Computed values

With HLE17, we obtain for rhombohedral barium scandium bismuth oxide (Ba2ScBiO6) (R-3, No. 148) (remark: doubtful) a calculated largest energy gap near the Fermi level of 2.017 eV.

Calculations on monoclinic WMo3Se5Te3 (Pm, No. 6) with GW (G0W0@PBEsol) yield a calculated largest energy gap near the Fermi level of 1.107 eV and a calculated energy of the lowest unoccupied state relative to the highest occupied state of 1.107 eV.

Calculations on substitutional Co on the Ni site (site 2 of 2) in rhombohedral magnesium nickel oxide (MgNi4O8) (R-3m, No. 166) (sublattice concentration 1/8) with hybrid DFT (HSE06) yield a calculated largest energy gap near the Fermi level of 0.876 eV, a calculated energy of the lowest unoccupied state relative to the highest occupied state of 0.000 eV, a net μ_spin per cell of 3 Bohr magnetons and a largest local spin magnetic moment μ_spin of 1.707 Bohr magnetons.

Calculations on substitutional S on the Te site (site 2 of 7) in triclinic Sn3Ge5SeTe7 (P1, No. 1) (sublattice concentration 1/14) with GW (G0W0@HSE06) (remark: doubtful) yield a calculated largest energy gap near the Fermi level of 0.289 eV and a calculated energy of the lowest unoccupied state relative to the highest occupied state of 0.289 eV.

With HISS, we obtain for YScN2 (P2/m) a calculated largest energy gap near the Fermi level of 1.522 eV and a calculated energy of the lowest unoccupied state relative to the highest occupied state of 1.522 eV.

With hybrid DFT (HSE06), we obtain for substitutional Se on the O site (5-fold site) in tetragonal Sr3SiO5 (P4/ncc, No. 130) (sublattice concentration 1/20) a calculated largest energy gap near the Fermi level of 4.796 eV and a calculated energy of the lowest unoccupied state relative to the highest occupied state of 4.796 eV.

Calculations on monoclinic Sn3Ge4Te7 (Cm, No. 8) with M06-SX yield a calculated largest energy gap near the Fermi level of 0.699 eV and a calculated energy of the lowest unoccupied state relative to the highest occupied state of 0.699 eV.

Calculations on a neutral Al vacancy (site 2 of 2) in VAl4O7 (Cmcm) (48-atom cell) with hybrid DFT (HSE06) (remark: doubtful) yield a calculated largest energy gap near the Fermi level of 2.328 eV.

Calculations on orthorhombic Ga2Se3 with vdW-DF3-opt1 yield a calculated largest energy gap near the Fermi level of 0.473 eV and a calculated energy of the lowest unoccupied state relative to the highest occupied state of 0.473 eV. In the lab, Ga2Se3 (phase not stated) shows a band gap of 2.0 eV.

With LC-ωPBE, we obtain for a neutral Te vacancy defect (site 2 of 4) in tetragonal cadmium mercury telluride (Cd2Hg5Te7) (I-4m2, No. 119) (28-atom host supercell) a calculated largest energy gap near the Fermi level of 4.753 eV and a calculated energy of the lowest unoccupied state relative to the highest occupied state of 4.753 eV.

With HSE06+SOC, we obtain for monoclinic LuSbI6 (C2, No. 5) a calculated largest energy gap near the Fermi level of 2.676 eV and a calculated energy of the lowest unoccupied state relative to the highest occupied state of 2.676 eV.

Calculations on Li2SnGeS4 (Cm) with DFT-PBEsol yield a calculated largest energy gap near the Fermi level of 1.736 eV and a calculated energy of the lowest unoccupied state relative to the highest occupied state of 1.736 eV.

With hybrid DFT (HSE06), we obtain for a neutral interstitial F atom in tetragonal CaAgAsO4 (I-4, No. 82) (28-atom host supercell) a calculated largest energy gap near the Fermi level of 2.171 eV, a calculated energy of the lowest unoccupied state relative to the highest occupied state of 1.436 eV, a net μ_spin per cell of 1 Bohr magnetons and a largest local spin magnetic moment μ_spin of 0.503 Bohr magnetons.

Calculations on a neutral La vacancy defect in orthorhombic lanthanum zirconium oxide (La2ZrO5) (Cmcm, No. 63) (32-atom host supercell) with hybrid DFT (HSE06) (remark: doubtful) yield a calculated largest energy gap near the Fermi level of 2.542 eV.

With hybrid DFT (HSE06), we obtain for a neutral Li vacancy defect (6-fold site) in rhombohedral Li2SiTeO6 (R3, No. 146) (70-atom host supercell) a calculated largest energy gap near the Fermi level of 5.222 eV, a calculated energy of the lowest unoccupied state relative to the highest occupied state of 0.000 eV, a net μ_spin per cell of 1 Bohr magnetons and a largest local spin magnetic moment μ_spin of 0.162 Bohr magnetons.

Calculations on trigonal GaAl5As3Sb3 (P3m1, No. 156) with PBE0 yield a calculated largest energy gap near the Fermi level of 1.396 eV and a calculated energy of the lowest unoccupied state relative to the highest occupied state of 1.396 eV.

Calculations on trigonal MgCd3STe3 (P3m1, No. 156) with r2SCANh yield a calculated largest energy gap near the Fermi level of 1.792 eV and a calculated energy of the lowest unoccupied state relative to the highest occupied state of 1.792 eV.

With r2SCAN0, we obtain for a neutral Al-on-In antisite defect (site 4 of 4) in triclinic In4Al2P5Sb (P1, No. 1) (48-atom host supercell) a calculated largest energy gap near the Fermi level of 2.290 eV and a calculated energy of the lowest unoccupied state relative to the highest occupied state of 2.290 eV.

With DFT (LDA), we obtain for tetragonal ordered PbS0.8Se0.2 (I4/m, No. 87) a calculated largest energy gap near the Fermi level of 0.254 eV and a calculated energy of the lowest unoccupied state relative to the highest occupied state of 0.254 eV.

Calculations on substitutional Ca on the In site in wolframite InTaO4 (P2/c, No. 13) (sublattice concentration 1/4) with hybrid DFT (HSE06) yield a calculated largest energy gap near the Fermi level of 4.836 eV, a calculated energy of the lowest unoccupied state relative to the highest occupied state of 0.301 eV, a net μ_spin per cell of 1 Bohr magnetons and a largest local spin magnetic moment μ_spin of 0.317 Bohr magnetons.

Calculations on Mg16PSe15 (Imm2) with PBEsol+D3(BJ) yield a calculated largest energy gap near the Fermi level of 1.753 eV and a calculated energy of the lowest unoccupied state relative to the highest occupied state of 0.410 eV.

Calculations on Zn substituting for B (site 1 of 5) in MgB7 (Imma) (1 in 28) with DFT (r2SCAN) yield a calculated largest energy gap near the Fermi level of 0.909 eV and a calculated energy of the lowest unoccupied state relative to the highest occupied state of 0.000 eV. When undoped MgB7 (Imma) is measured, the band gap is 1.9 eV (single crystal, UV-vis spectroscopy).

With DFT (r2SCAN), we obtain for substitutional Y on the Ba site in rhombohedral BaTiO3 (sublattice concentration 1/7) a calculated largest energy gap near the Fermi level of 2.500 eV and a calculated energy of the lowest unoccupied state relative to the highest occupied state of 0.000 eV. When BaTiO3 (P4mm) is measured, the band gap is 3.3 eV (n-type).

With PBEsol+SOC, we obtain for Cr substituting for Mg in rock-salt MgSe (Fm-3m) (1 in 16) a calculated largest energy gap near the Fermi level of 0.996 eV and a calculated energy of the lowest unoccupied state relative to the highest occupied state of 0.000 eV. In experiments on undoped MgSe (zincblende, F-43m), the band gap is 4.0 eV.

Calculations on substitutional Ir on the Mg site in chalcopyrite MgSiAs2 (I-42d, No. 122) (sublattice concentration 1/10) with DFT (LDA) yield a calculated largest energy gap near the Fermi level of 0.461 eV and a calculated energy of the lowest unoccupied state relative to the highest occupied state of 0.000 eV. In the lab, undoped MgSiAs2 (I-42d) shows a band gap of 1.83 eV.

With r2SCAN+rVV10, we obtain for substitutional Cu on the Zn site (site 1 of 2) in trigonal ordered Cd0.75Zn0.25S (P3m1, No. 156) (sublattice concentration 1/6) a calculated largest energy gap near the Fermi level of 1.319 eV and a calculated energy of the lowest unoccupied state relative to the highest occupied state of 0.036 eV.

With hybrid DFT (HSE06), we obtain for cubic potassium tantalum bismuth oxide (K4Ta3BiO12) (Im-3m, No. 229) a calculated largest energy gap near the Fermi level of 2.301 eV and a calculated energy of the lowest unoccupied state relative to the highest occupied state of 2.301 eV.

Calculations on InGa5AlP7 (Imm2) with TM yield a calculated largest energy gap near the Fermi level of 1.403 eV and a calculated energy of the lowest unoccupied state relative to the highest occupied state of 1.403 eV.

Calculations on a neutral Au interstitial in monoclinic rubidium gold chloride (RbAuCl4) (C2/c, No. 15) (36-atom host supercell) with hybrid DFT (HSE06) yield a calculated largest energy gap near the Fermi level of 1.922 eV, a net μ_spin per cell of 1 Bohr magnetons and a largest local spin magnetic moment μ_spin of 0.232 Bohr magnetons. Experimentally, undoped RbAuCl4 (layered ABX4 type, monoclinic, C2/c) has an optical gap of 2.37 eV (powder absorption spectroscopy).

Calculations on orthorhombic ZrNbO4F (P2221, No. 17) with r2SCAN0 yield a calculated largest energy gap near the Fermi level of 5.805 eV and a calculated energy of the lowest unoccupied state relative to the highest occupied state of 5.805 eV.

Calculations on orthorhombic vanadium niobium oxide (VNbO4) (Pmma, No. 51) with DFT (r2SCAN) yield a calculated largest energy gap near the Fermi level of 1.644 eV and a calculated energy of the lowest unoccupied state relative to the highest occupied state of 0.230 eV.

Calculations on a neutral O vacancy defect (site 5 of 6) in triclinic SrBiNO5 (P1, No. 1) (32-atom host supercell) with DD-r2SCANH+SOC yield a calculated largest energy gap near the Fermi level of 2.829 eV and a calculated energy of the lowest unoccupied state relative to the highest occupied state of 2.829 eV.